Calculated properties

When wurtzite InP (-2% biaxial strain in the (0001) plane) is calculated with GFN1-xTB (tight binding), the min. optical phonon freq. at Γ (imag. as negative) is 43.53 1/cm.
When As5B4In (R3m) is calculated with DFT-r2SCAN, the DOS near EF (about ±0.2 eV) is 0.205 states/eV per atom.
When a 2D sheet of BiSb3Te6 (+1% biaxial strain in its plane) is calculated with RPBE+D3, the computed E_gap is 0.71 eV.
We ran DFT-PBEsol on Al3AsP2 (Imm2) (+2% uniaxial strain along [001]) and found that its strain energy Es is 2.103 meV/atom and its uniaxial stress σ (positive in tension) is 1.647 GPa.
We ran DFT-r2SCAN on Co3Hf (R-3m) and found that its cell volume per atom is 12.8 Å^3/atom.
When Al3B5N8 (C2) is calculated with BLYP, the electron effective mass m* is 1.06 m0.
We ran SevenNet-l3i5 (machine-learned potential) on Ba5OSe4 (I4/mmm) and found that its cell volume per atom is 34.6 Å^3/atom.
When a 2D sheet of GaInSe2 (+1% biaxial strain in its plane) is calculated with DFT-PBEsol, the mean nearest-neighbor separation is 2.563 Å, the thickness t measured between outermost atomic centres is 5.057 Å, the smallest first-neighbour distance of indium is 2.603 Å and the maximum distance from In to its first-shell neighbors is 2.616 Å.
When LuO3Y (P3m1) is calculated with WC, the electron effective mass m* is 0.80 m0.
When HfN3TiZr (P3m1) (+3% biaxial strain in the (0001) plane) is calculated with PET-MAD-S 1.6 (machine-learned potential), the cell volume per atom is 11.6 Å^3/atom.
We ran DFT-PBEsol on Au4InSb (F-43m) (at 6 GPa) and found that its cell parameter a is 7.736 Å, its ρ is 14.70 g/cc, its mean nearest-neighbor separation is 2.892 Å, its smallest first-neighbour distance of antimony is 3.207 Å, its maximum distance from Sb to its first-shell neighbors is 3.350 Å and its relative volume change is -4.326 %.
When rock-salt YN (Fm-3m) is calculated with DFT-PBE, the GH is 119.7 GPa, the VRH-averaged elastic modulus E is 286.8 GPa, the elastic stiffness c11 is 311.0 GPa, the elastic stiffness c12 is 82.16 GPa and the elastic stiffness c44 is 123.3 GPa.
When Ba4BiSb (I4mm) (-2% biaxial strain in the (001) plane) is calculated with DFT-r2SCAN, the computed E_gap is 0.00 eV.
When CuAu-ordered AsGa2P (P-4m2) (-3% biaxial strain in the (001) plane) is calculated with PBE+D3(BJ), the directionally averaged hole effective mass (harmonic mean) is 0.146 m0, the strain energy Es is 17.25 meV/atom and the average in-plane stress (tensile positive) is -4.218 GPa.
When Cu3Ni3In2Sb2 (Pmm2) is calculated with PET-OMat-S (machine-learned potential), the formation enthalpy is -0.01 eV atom⁻¹.
We ran DFT-PBE on IrPdSi2 (Pmn2_1) (+1.5% biaxial strain in the (001) plane) and found that its computed E_gap is 0.00 eV.
When cubic perovskite F3KMg (-1% biaxial strain in the (110) plane) is calculated with HSE06@PBE, the computed E_gap is 9.28 eV.
We ran DFT-r2SCAN on Fe6HfSi6 (P6/mmm) (remark: not the ground state) and found that its magnetization M is 0.93 Bohr magnetons per atom.
When PbSiO3 (Pm-3m) (+6.75% shear strain between [001] and [110]) is calculated with DFT-PBEsol, the mean nearest-neighbor separation is 1.998 Å, the smallest first-neighbour distance of oxygen is 1.856 Å and the maximum distance from O to its first-shell neighbors is 1.857 Å.
When phosgenite-type Br2CO3Pb2 (at 5 GPa) is calculated with DFT-r2SCAN, the relative volume change is -8.602 %.
When RuCoAg2 (Fm-3m) is calculated with WC, the DOS near EF (about ±0.2 eV) is 1.173 states/eV per atom, the mean Fermi velocity ⟨vF⟩ is 2.717 10⁵ m/s, the spin polarization near EF is -69.65 % and the highest spin moment of any atom is 1.918 Bohr magnetons.
As measured, unstrained AlN (P63mc) has a volume of 10.43 Å³/atom (diffraction). We ran PET-MAD-S 1.6 (machine-learned potential) on wurtzite AlN (P63mc) (-1% uniaxial strain along [11-20]) and found that its cell volume per atom is 10.3 Å^3/atom.
We ran DFT-r2SCAN on O5RuW (Amm2) (+0.75% biaxial strain in the (010) plane) and found that its maximum distance from Ru to its first-shell neighbors is 2.121 Å and its out-of-plane strain normal to (010) is -0.316 %.
We ran DFT-PBEsol on Zr4Al2CN (P-3m1) (-1.2% biaxial strain in the (0001) plane) and found that its cell volume per atom is 16.3 Å^3/atom.
When CNTa2 (Pmmm) (Pmmm order) is calculated with revTPSS (remark: doubtful: it includes the strain energy of another functional's geometry), the formation enthalpy is -0.84 eV atom⁻¹.
We ran DFT-PBEsol on CrMoN2 (P6_3/mmc) (+2.4% biaxial strain in the (0001) plane) and found that its cell parameter a is 2.805 Å, its unit-cell edge length c is 10.72 Å, its ρ is 8.000 g/cc, its mean nearest-neighbor separation is 2.071 Å, its smallest first-neighbour distance of nitrogen is 2.038 Å and its maximum distance from N to its first-shell neighbors is 2.169 Å.
When BiLi2NbO6 (R-3) is calculated with DFT-PBEsol, the cell volume per atom is 11.2 Å^3/atom.
When SSeZn2 (P3m1) (-1.5% biaxial strain in the (0001) plane) is calculated with DFT (LDA), the cell parameter a is 3.781 Å, the unit-cell edge length c is 6.377 Å, the ρ is 5.084 g/cc, the mean nearest-neighbor separation is 2.314 Å, the smallest first-neighbour distance of sulfur is 2.289 Å and the maximum distance from S to its first-shell neighbors is 2.308 Å.
In the lab, unstrained AgGaSe2 (I-42d) shows a band gap of 1.79 eV. When chalcopyrite AgGaSe2 (I-42d) (+1.6% uniaxial strain along [100], other dimensions held) is calculated with PBE0@PBE, the computed minimum direct band gap is 1.854 eV.
When rock-salt HNa (-2.4% uniaxial strain along [001]) is calculated with PBE+D3(BJ) (remark: doubtful), the directionally averaged hole effective mass (harmonic mean) is 1.484 m0.
When O8Si3Sn (C2) is calculated with rigid-ion Morse (force field), the GH is 21.67 GPa and the VRH-averaged elastic modulus E is 37.71 GPa.
We ran DFT-PBE on OPtS (Cmmm) and found that its DOS near EF (about ±0.2 eV) is 0.647 states/eV per atom.